Simulation summary

- hexagonal cupric selenide: DFT (LDA) atomic volume 19 Å³ per atom [measured: volume = 19.31 Å³/atom (diffraction)]